crystal	space group	system	experiment	functional	result
C10H10FeN4O10	P-1	at 1.5 GPa	-	B3LYP	theoretical bandgap 2.59 eV
Pd₃V	P6₃/mmc, hexagonal	-	-	PBEsol+SOC	net magnetization 0.27 Bohr magnetons per atom
NaLiTa2S4	P-3m1	-	-	DFT (PBEsol)	ΔHf -1.32 eV per atom
Nb5Cr	Cmmm	+2% biaxial strain in the (001) plane	-	DFT (PBEsol)	N(E) within ~0.2 eV of EF 1.286 states/eV per atom; E(ε) − E(0) 9.847 meV atom⁻¹; mean in-plane stress σ∥ (positive = tensile) 5.057 GPa
Pt3Se	Cmcm	at 12 GPa	-	r2SCAN meta-GGA	N(E) within ~0.2 eV of EF 0.636 states/eV per atom
Pb₄Ag₃AuBa₂	P4̄m2, tetragonal	-	-	r2SCAN meta-GGA	mass density 9.382 g cm⁻³; average nearest-neighbor distance 3.039 Å; a 4.951 Å; cell length c 11.73 Å; Pb-site bond distance averaged over the first neighbor shell 2.896 Å
NbMnNi2	I4/mmm	on the lattice of MoMnNi2	-	r2SCAN meta-GGA	N(E) within ~0.2 eV of EF 0.592 states/eV per atom; average Fermi velocity 4.194 10⁵ m/s; spin polarization near EF -49.64 %; polycrystalline shear modulus in the Voigt-Reuss-Hill approximation 90.64 GPa; Hill Young's modulus EH 238.7 GPa; elastic stiffness constant C11 266.6 GPa
3R-CuCNS	-	uniaxially strained by +1.6% along [112̄0]	unstrained CuCNS (3-layer polytype, R3m): a = 3.857, c = 16.449 Å (powder X-ray diffraction); unstrained CuCNS (phase not stated): density = 2.85 g/cm³ (described as amorphous powder)	HSE06 hybrid DFT	a 3.893 Å; cell length c 16.41 Å; mass density 2.786 g cm⁻³; average nearest-neighbor distance 1.477 Å; shortest bond length from S to its first coordination sphere 1.657 Å; longest S bond length in the first coordination shell 1.657 Å